DFT results

ordered MoSe0.5Te1.5 in P2/m, I substituting for Se, 1 in 4
functional: r2SCAN+rVV10
computed widest gap near the Fermi level: 0.466 eV
computed gap between filled and empty levels: 0.000 eV

rhombohedral CdSnO3, Hf substituting for Sn, 1 in 8
functional: hybrid DFT (HSE06)
computed widest gap near the Fermi level: 3.033 eV
computed gap between filled and empty levels: 3.033 eV
observed: undoped CdSnO3 (ilmenite, R-3): band gap 3.07 eV

Cs2SrCdCl6 in Fm-3m, neutral vacant Cs site, 30-atom cell
functional: hybrid DFT (HSE06)
computed widest gap near the Fermi level: 5.463 eV
computed gap between filled and empty levels: 0.000 eV
net spin moment of the cell: 0.999 μB
largest spin moment on one atom: 0.097 μB

AgHg2I5 in P1
functional: MS0
computed widest gap near the Fermi level: 1.639 eV
computed gap between filled and empty levels: 1.639 eV

Rb2H2SeO2Cl4 in Cmc2_1, neutral Li interstitial, 44-atom cell
functional: DD-RSH-CAM
remark: doubtful
computed widest gap near the Fermi level: 4.025 eV

Zr2TiNi4Sb4 in I-42m
functional: DD-RSH-CAM
computed widest gap near the Fermi level: 0.367 eV
computed gap between filled and empty levels: 0.367 eV

BaTiO3 in P2_1/m, Y substituting for Ba, 1 in 6
functional: DFT-PBEsol
computed widest gap near the Fermi level: 3.682 eV
computed gap between filled and empty levels: 0.234 eV
observed: undoped BaTiO3 (perovskite, P4mm): band gap 3.3 eV (approximate)

rhombohedral KNbO3
functional: hybrid DFT (HSE06)
computed widest gap near the Fermi level: 3.897 eV
computed gap between filled and empty levels: 3.897 eV

orthorhombic CaCl2 in Pnnm, Bi substituting for Ca, 1 in 8
functional: HSE06@PBE
computed widest gap near the Fermi level: 3.095 eV
computed gap between filled and empty levels: 1.707 eV
net spin moment of the cell: 1 μB
largest spin moment on one atom: 0.324 μB
observed: undoped CaCl2 (Pnnm): band gap 10.5 eV (single crystal, XPS and quantum yield)

In2Ti2O7 in C2/m, P substituting for O (2-fold site), 1 in 21
functional: hybrid DFT (HSE06)
computed widest gap near the Fermi level: 2.216 eV
computed gap between filled and empty levels: 2.216 eV
net spin moment of the cell: 1 μB
largest spin moment on one atom: 0.366 μB

Mn2InTaO6 in R3
functional: evGW@r2SCAN
computed widest gap near the Fermi level: 4.306 eV
computed gap between filled and empty levels: 4.306 eV

Cu3Mo2O9 in P-1
functional: hybrid DFT (HSE06)
computed widest gap near the Fermi level: 3.140 eV
computed gap between filled and empty levels: 3.140 eV
largest spin moment on one atom: 0.760 μB
observed: Cu3Mo2O9 (monoclinic P2_1/m, P21/m): ordered moment 0.57 μB (for Cu, 1.6 K, neutron powder diffraction)

Sr3InRhO6 in R-3c, Ru substituting for Rh, 1 in 4
functional: hybrid DFT (HSE06)
remark: doubtful
computed widest gap near the Fermi level: 2.158 eV

MgC2 in P4_2/mnm, As substituting for Mg, 1 in 16
functional: DFT-PBEsol
remark: doubtful: the cell's symmetry or starting geometry may have kept it from a lower structure
computed widest gap near the Fermi level: 0.723 eV
computed gap between filled and empty levels: 0.385 eV

Pb4CdS5 in Immm
functional: SCAN
computed widest gap near the Fermi level: 0.836 eV
computed gap between filled and empty levels: 0.836 eV

Tl2ZnSiTe4 in I-42m, neutral vacant Te site, 32-atom cell
functional: DFT (LDA)
computed widest gap near the Fermi level: 0.233 eV
computed gap between filled and empty levels: 0.233 eV

ordered Cd0.125Hg0.375Zn0.5Te in Pmm2, neutral vacant Te site (next to 4 Zn), 32-atom cell
functional: r2SCAN0
computed widest gap near the Fermi level: 2.140 eV
computed gap between filled and empty levels: 2.140 eV

ordered GaP0.5As0.5 in P1, under +2% of biaxial strain in the (010) plane ({110} on the underlying cubic axes)
functional: hybrid DFT (HSE06)
computed widest gap near the Fermi level: 1.621 eV
computed gap between filled and empty levels: 1.621 eV
observed: unstrained GaP0.5As0.5 (alloy, F-43m): band gap 2.0 eV (300 K)

Ta2O5 in Cmmm, Mo substituting for Ta, 12.5% Mo
functional: MGGAC
remark: doubtful: the cells may differ in a second way, such as a distortion that only some of them made, so their differences needn't come from the stated change
computed widest gap near the Fermi level: 1.256 eV
computed gap between filled and empty levels: 1.233 eV
observed: undoped Ta2O5 (phase not stated): band gap 3.9 eV

Na2InRhO4 in P2/m, Ca substituting for Na (site 1 of 2), 1 in 8
functional: Hartree-Fock
computed widest gap near the Fermi level: 11.24 eV
computed gap between filled and empty levels: 11.24 eV

BeAg2SiSe4 in I-4
functional: DFT-PBEsol
computed widest gap near the Fermi level: 1.266 eV
computed gap between filled and empty levels: 1.266 eV

NaH3PNO3 in P6_3, Ag substituting for Na, 1 in 6
functional: DFT-PBEsol
computed widest gap near the Fermi level: 3.760 eV
computed gap between filled and empty levels: 3.760 eV

Nb2Tl5S4Cl9 in Immm, Hg substituting for Tl (6-fold site), 1 in 10
functional: DFT-PBEsol
computed widest gap near the Fermi level: 1.331 eV
computed gap between filled and empty levels: 0.000 eV

ordered InP0.75As0.25 in P3m1, neutral P-on-As antisite defect, 32-atom cell
functional: RS-DDH
computed widest gap near the Fermi level: 0.983 eV
computed gap between filled and empty levels: 0.983 eV